When PdLa2Si3 [Pmm2] (biaxially strained by +3% in the (001) plane) is calculated with PET-MAD-S 1.6 (machine-learned potential), the lowest optical phonon at the zone centre (negative if imaginary) is 75.36 cm⁻¹.
We ran PET-OMat-S (machine-learned potential) on BiNiLa [P63/mmc] and found that its shear modulus (Hill average) is 24.36 GPa, its Young's modulus (Hill average) is 65.55 GPa, its elastic constant C11 is 113.8 GPa, its elastic constant C12 is 84.94 GPa, its elastic constant C13 is 43.91 GPa and its elastic constant C33 is 86.64 GPa.
When AuTiZr2 [P4/mmm] is calculated with PET-OMat-S (machine-learned potential), the energy of formation is -0.31 eV/atom.
When rock salt hafnium carbide (under uniaxial strain of +1.5% in the [110] direction) is calculated with DFT-PBEsol, the volume is 12.3 Å³/atom.
When ZnSrOTe [P63mc] is calculated with DFT (LDA), the hole mass (harmonic mean over directions) is 0.296 m_e.
When In3Ga [Pm-3m] (on the lattice of Mg3Ga) is calculated with DFT (LDA) (remark: without LO-TO splitting), the top optical phonon is 176 cm-1.
When Pd2MgCaO6 [Amm2] is calculated with DFT (LDA), the volume is 10.2 Å³/atom.
When Li2RbCsS2 [P4mm] is calculated with DFT-HSE06, the computed band gap is 3.67 eV.
We ran PET-MAD-S 1.6 (machine-learned potential) on CdHgTeSe [Cm] (on the lattice of MgHgTeSe) (remark: without LO-TO splitting) and found that its top optical phonon is 184 cm-1.
When Cu2TiS3 [C2/m] is calculated with DFT-r2SCAN (remark: doubtful), the mean electron mass is 2.02 m_e.
When Nb2LaBaO6 [P4/mmm] is calculated with vdW-DF-cx, the density of states within about 0.2 eV of the Fermi level is 0.361 states/eV per atom.
When Mo2ZrSiC4 [P3m1] is calculated with LAK, the density of states within about 0.2 eV of the Fermi level is 0.313 states/eV per atom.
When IrLiSe2 [R-3m] is calculated with BEEF-vdW, the energy of formation is -0.54 eV/atom.
When Ga2AlPAs2 [I-4m2] is calculated with DFT-HSE06 (remark: doubtful: it includes the strain energy of another functional's geometry), the energy of formation is -0.53 eV/atom.
When YCaS2 [P4/mmm] is calculated with HSE12s, the computed band gap is 0.00 eV.
We ran DFT-HSE06 on Au3Ti2 [P4/nmm] and found that its computed band gap is 0.00 eV.
When IrTaO4 [I41md] is calculated with evGW0@r2SCAN, the computed smallest direct gap is 2.347 eV.
We ran EAM (force field) on CuAl2-type NiTa2 (biaxially strained by +3% in the (001) plane) and found that its volume is 15.8 Å³/atom. Experimentally, unstrained NiTa2 (I4/mcm) has a volume of 15.55 Å³/atom (diffraction).
We ran DFT-HSE06 on RhYSi [P4/nmm] and found that its computed band gap is 0.00 eV.
We ran CHGNet 0.3.0 (machine-learned potential) on Mg2ScSn [P4/mmm] (-1.2% biaxial strain in the (001) plane) and found that its energy relative to the unstrained cell is 0.691 meV/atom and its mean in-plane stress, positive in tension is -0.402 GPa.
When Al2W5 [R-3m] is calculated with DFT-r2SCAN, the density of states within about 0.2 eV of the Fermi level is 0.705 states/eV per atom.
When Zn3BeO4 [I-42m] (at p = 5 GPa) is calculated with r2SCAN+D3(BJ)-ATM, the volume is 10.0 Å³/atom.
When ZnAu2Sc2In3 [P-4m2] is calculated with DFT-PBEsol, the computed band gap is 0.00 eV.
When CoYLa [Immm] is calculated with PET-OMat-S (machine-learned potential), the lowest optical phonon at the zone centre (negative if imaginary) is 38.46 cm⁻¹.